DFT results

* Mg2Zn5Te7 in Imm2, neutral Mg-on-Te antisite (site 4 of 4), 28-atom cell: hybrid DFT (HSE06) calculated widest gap near the Fermi level 1.210 eV, calculated gap between filled and empty levels 1.210 eV
* tetragonal Cl5RbSn2 in I4/mcm, No. 140, Ga substituting for Sn, 25% Ga: SCAN calculated widest gap near the Fermi level 1.564 eV, calculated gap between filled and empty levels 1.271 eV
* monoclinic MgO8Sn3Zn4 in Pm, No. 6, S substituting for O (site 8 of 8), 1 in 16: HSE06+D3(BJ) calculated widest gap near the Fermi level 2.220 eV, calculated gap between filled and empty levels 2.220 eV
* orthorhombic N2OZr2 in Immm, No. 71, under +3% of biaxial strain in the (100) plane (on the ordered crystal's own axes): evGW0@r2SCAN calculated widest gap near the Fermi level 3.127 eV, calculated gap between filled and empty levels 3.127 eV
* kyanite (Al2O5Si), Pb substituting for Si (site 2 of 2), 1 in 4: DSH calculated widest gap near the Fermi level 6.770 eV, calculated gap between filled and empty levels 6.770 eV; vs lab value: undoped Al2O5Si (kyanite, P-1): band gap 9.4 eV (300 K, normal-incidence specular reflectance)
* orthorhombic ordered In0.875Al0.125P0.5As0.5 in Cmm2, No. 35, neutral vacancy on the P sublattice (next to 4 In), 32-atom cell: hybrid DFT (HSE06) (remark: doubtful: a missing or small moment may come from starting with too little spin, or none) calculated widest gap near the Fermi level 0.514 eV, calculated gap between filled and empty levels 0.000 eV, net spin moment of the cell 0.000 μB, largest spin moment on one atom 0.000 μB
* monoclinic ordered Hg0.6Zn0.4Te in C2, No. 5, Cd substituting for Hg (site 2 of 2), 1 in 9: PBE0 calculated widest gap near the Fermi level 1.406 eV, calculated gap between filled and empty levels 1.406 eV
* orthorhombic ClI2Zr in Amm2, No. 38: DFT (LDA) calculated widest gap near the Fermi level 0.590 eV, calculated gap between filled and empty levels 0.000 eV
* tetragonal I5K2Mn in I4mm, No. 107, neutral vacancy on the K sublattice, 32-atom cell: DFT-PBEsol (remark: doubtful) calculated widest gap near the Fermi level 0.485 eV
* tetragonal Cl4Cs2I2Pd in I4/mmm, No. 139: evGW0@PBEsol calculated widest gap near the Fermi level 1.590 eV, calculated gap between filled and empty levels 1.590 eV
* SnGa4O7 in Pmn21, Bi substituting for Sn, 1 in 4: hybrid DFT (HSE06) calculated widest gap near the Fermi level 3.050 eV, calculated gap between filled and empty levels 0.000 eV
* BaYF5 in P4/mmm, neutral Ba vacancy, 28-atom cell: BLYP calculated widest gap near the Fermi level 7.265 eV, calculated gap between filled and empty levels 0.000 eV
* monoclinic O3Y2, Au substituting for Y (site 1 of 3), 8.33% Au: hybrid DFT (HSE06) (remark: doubtful: the cells may differ in a second way, such as a distortion that only some of them made, so their differences needn't come from the stated change) calculated widest gap near the Fermi level 3.293 eV, calculated gap between filled and empty levels 3.293 eV; vs lab value: undoped O3Y2 (Ia-3): band gap 5.8 eV
* tetragonal ordered Mg0.2Hg0.4Zn0.4Se in I-4m2, No. 119, Cd substituting for Mg, 1 in 5: HLE16 calculated widest gap near the Fermi level 1.418 eV, calculated gap between filled and empty levels 1.418 eV
* pyrite-type N2Si: TPSS calculated widest gap near the Fermi level 5.505 eV, calculated gap between filled and empty levels 5.505 eV
* tetragonal Cl5CoCs3 in I4/mcm, No. 140, neutral native Cl interstitial, 36-atom cell: hybrid DFT (HSE06) (remark: doubtful) calculated widest gap near the Fermi level 1.609 eV
* tetragonal ordered ZnS0.875Se0.125 in P-4m2, No. 115, Cd substituting for Zn (site 2 of 4), 12.5% Cd: r2SCAN+D3(BJ) calculated widest gap near the Fermi level 2.278 eV, calculated gap between filled and empty levels 2.278 eV
* rhombohedral ordered Mg0.875Zn0.125O in R-3m, No. 166, In substituting for Mg (site 2 of 4), 4.76% In: MS1 (remark: doubtful) calculated widest gap near the Fermi level 3.189 eV
* monoclinic AsBeGeP in Cc, No. 9, neutral Ge on the As site, 40-atom cell: hybrid DFT (HSE06) calculated widest gap near the Fermi level 1.006 eV, calculated gap between filled and empty levels 0.000 eV
* orthorhombic Bi2S2Se in Immm, No. 71, As substituting for Se, 11.1% As: DFT (r2SCAN) calculated widest gap near the Fermi level 0.546 eV, calculated gap between filled and empty levels 0.546 eV
* Cs4AuH3 in Pmmm, Zn substituting for Au, 1 in 4: hybrid DFT (HSE06) calculated widest gap near the Fermi level 1.224 eV, calculated gap between filled and empty levels 0.000 eV
* cubic FeO6Sr2Ta in Fm-3m, No. 225: hybrid DFT (HSE06) (remark: not the ground state) calculated widest gap near the Fermi level 2.867 eV, calculated gap between filled and empty levels 2.867 eV, largest spin moment on one atom 4.196 μB; vs lab value: FeO6Sr2Ta (alloy, Pnma): band gap 2.08 eV (nanostructure, diffuse reflectance)
* trigonal Mg3Nb6O11 in P-3m1, No. 164, Ge substituting for Mg (6-fold site), 1 in 6: r2SCAN0 calculated widest gap near the Fermi level 2.276 eV, calculated gap between filled and empty levels 2.276 eV
* rhombohedral InMg2O6V in R3, No. 146, Hf substituting for vanadium, 1 in 4: hybrid DFT (HSE06) calculated widest gap near the Fermi level 3.333 eV, calculated gap between filled and empty levels 0.000 eV